Simulation summary

With r2SCAN, we obtain for Ca3YMg2C6P4 (P3m1) a ΔEf of -0.81 eV atom⁻¹.
With PBE0, of the electrons alone, at long wavelengths, we obtain for ordered CaHf0.25Ti0.75SiO5 (P-1) a n_max − n_min of 0.148 and a refractive index of 1.901.
Calculations on LaAlTeO6 (P312) (temperature: 300) with r2SCAN yield a κL along the highest-κ direction at 300 K (r2SCAN, BTE) of 8.76 W/m·K, an isotope-pure κph at T = 300 K, averaged over directions (BTE, r2SCAN) of 8.26 W/m·K, a four-phonon (4ph) share of scattering among the phonons responsible for heat transport at 300 K from the Peierls–Boltzmann equation in r2SCAN of 3.9 %, a phonon mean free path at 50% cumulative lattice thermal conductivity at 300 K (BTE, r2SCAN) of 28.3 nm, a BTE-calculated LTC along the a axis at 300 K using r2SCAN of 8.76 W/m·K and a component of the lattice thermal conductivity tensor along b at 300 K (DFT-r2SCAN, BTE) of 8.76 W/m·K.
Calculations on SrCu6O4 (Pban) with r2SCANh yield a ΔEf of -0.95 eV atom⁻¹.
With r2SCAN, we obtain for Ta4Nb2C5 (C2/m) an incompressibility of 272 GPa.
With AMSET without the carriers' screening of phonons (r2SCAN's bands fitted to HSE06's, with spin-orbit coupling), we obtain for ordered Mg0.75Hg0.25As4 (C2) (temperature: 300, bands: hse06, carriers: holes, doping: 19) an AMSET thermopower at 300 K for 10¹⁹ cm⁻³ hole doping of 299 μV K⁻¹, a p-type PF_max (AMSET, 300 K) of 7.7 μW/(cm K²), a p-type PF_max (AMSET, best axis, 300 K) of 22.0 μW/(cm K²), an AMSET peak σS² along the most favorable axis divided by σS² along the least favorable axis at equal p-type doping and 300 K of 43.3 and a peak p-type ZT at 300 K with an assumed lattice thermal conductivity of 0.20.
With r2SCAN, we obtain for SrC6Cl (P-3m1) a ΔEf of -0.54 eV atom⁻¹.
Calculations on Al7Sn2GeSiSb7 (P3m1) (temperature: 300) with HSE06 yield a κL along the highest-κL direction (BTE, HSE06, 300 K) of 44.06 W/m·K, an orientation-averaged phonon thermal conductivity at 300 K excluding phonon-isotope scattering (BTE with the HSE06 hybrid functional) of 42.18 W/m·K, a Γ_4ph/Γ_total of heat-carrying modes (300 K, BTE, HSE06) of 14.5 %, a HSE06 BTE mean free path Λ50 at 50% thermal conductivity accumulation at 300 K of 585.9 nm, a κ_lat (a axis, 300 K, HSE06 BTE) of 44.06 W/m·K and a b-axis lattice thermal conductivity at 300 K (HSE06, phonon BTE) of 44.06 W/m·K.
Calculations on Ag2Br (Cmcm) with r2SCAN yield an energy width ΔE of the transparent range above the lowest plasmon resonance of 0.85 eV, a width of the spectral range with hyperbolic behavior of 1.12 eV, a metric chroma (C*) of 1, a perceptual lightness L* of 59, a color coordinate a* of -1 and a colour coordinate b* of 1.
Calculations on orthorhombic LaScO3 (Pnma) with DD-RSH-CAM with spin-orbit coupling yield a computed bandgap of 7.19 eV. When it is measured, the band gap is 6.0 eV (onset of optical conductivity).
With r2SCAN, we obtain for CaScO2 (Fd-3m) an average volume per atom of 12.1 Å^3/atom.
Calculations on NbSn (P6/mmm) with r2SCAN yield a computed bandgap of 0.00 eV.
With r2SCAN+U+rVV10, we obtain for CuNi4O5 (C2/m) a computed direct gap Eg^dir of 1.48 eV.
With r2SCAN, we obtain for HfTi3RhIr3GeSb3 (R3m) (remark: the magnetic order is undecided) a magnetic moment per atom of 0.00 μB per atom.
With r2SCAN, we obtain for Cu3Al (Pmmn) (spin-orbit: if heavy) a phonon-limited resistivity at 300 K along the most conductive direction (r2SCAN, with any spin-orbit correction) of 3.48 uOhm cm, a resistivity anisotropy ρ_max/ρ_min (r2SCAN, with any spin-orbit correction) of 1.49, a phonon-limited resistivity at 77 K from the Ziman formula (r2SCAN, including any spin-orbit correction) of 0.62 uOhm cm, a temperature coefficient of the phonon-limited resistivity at 300 K (r2SCAN, with any spin-orbit correction) of 0.372 % per K, an electron transport relaxation time τtr at 300 K (Drude model, r2SCAN, incl. any SOC correction) of 16.4 fs and a plasma frequency (r2SCAN, with any SOC correction) of 8.22 eV.
With r2SCAN, we obtain for Sr18NiTi6Si2O36 (Fmmm) (remark: without LO-TO splitting) a top zone-centre optical mode of 846 1/cm.